Simulation summary

compound & symmetry & case & experiment & functional & remark & result \\
\hline
Li3Ag & Fm-3m & (110)-oriented surface, 4.5 Å thick film & - & PET-OMat-S (machine-learned potential) & - & surface energy γ 0.53 J/m^2 \\
ordered WS0.5Se1.5 & C2/m & sheet, 2L & - & DFT (LDA) & - & valence band maximum below the vacuum level 5.65 eV \\
anatase-type zirconium(IV) oxide & - & (110)-oriented surface, 5.6 Å thick film & ZrO2 (phase not stated): electron affinity = 2.5 eV & DFT-PBEsol & - & CBM depth below vacuum 2.77 eV \\
Ba2CaMoO6 & I4/m & La_{Ba} center, 1 out of 6 & - & r2SCAN+D3(BJ) & - & calculated widest gap in the density of states around EF 2.427 eV; calculated gap between the highest occupied and lowest unoccupied levels 0.000 eV \\
WSSe & R3m & sheet, 3L & - & r2SCAN+rVV10 & doubtful & valence band maximum below the vacuum level 5.79 eV \\
AgIn & C2/m & (100)-oriented surface, 14.3 Å thick film & - & optB88-vdW & doubtful: the cells may differ in a second way, such as a distortion that only some of them made, so their differences needn't come from the stated change & E_vac − EF 4.28 eV \\
ordered In0.4Ga0.2Al0.4Sb & Cm & neutral Va_{Sb} center (next to 1 Al and 3 Ga), supercell of 30 atoms & - & DFT-PBE & doubtful & total magnetization of the cell 0.103 μ_B; highest spin magnetic moment among all atomic sites 0.010 μ_B \\
beta-moly disilicide & P6222 & - & MoSi2 (I4/mmm): volume = 13.42 Å³/atom (diffraction) & DFT (LDA) & - & cell volume per atom 13.0 A^3/atom \\
K2TaNbO6 & Fm-3m & neutral O interstitial, 30-atom cell & - & DFT-PBE & - & total magnetization of the cell 2 μ_B; highest spin magnetic moment among all atomic sites 1.158 μ_B \\
lithium indium ditelluride & P4/mmm & neutral Va_{Te} center (next to 4 In and 2 Li), 32-atom supercell, referenced to the pure elements & - & PET-OMat-S (machine-learned potential) & - & formation energy 0.41 eV \\
MgAl2N2 & R-3m & (11-20)-oriented surface, 6.1 Å thick film & - & DFT-PBE & - & average nearest-neighbor distance ⟨dNN⟩ 1.909 angstrom; extent of the slab's atomic coordinates along the surface normal 4.450 angstrom; shortest interatomic contact 1.818 angstrom \\
HfZrTiN3 & Imm2 & - & - & DFT-PBE & - & lattice parameter along the a axis 3.167 angstrom; unit-cell parameter b 4.482 angstrom; unit-cell edge length c 9.501 angstrom; theoretical density 8.855 g/cm3; average nearest-neighbor distance ⟨dNN⟩ 2.212 angstrom; shortest interatomic contact 2.200 angstrom \\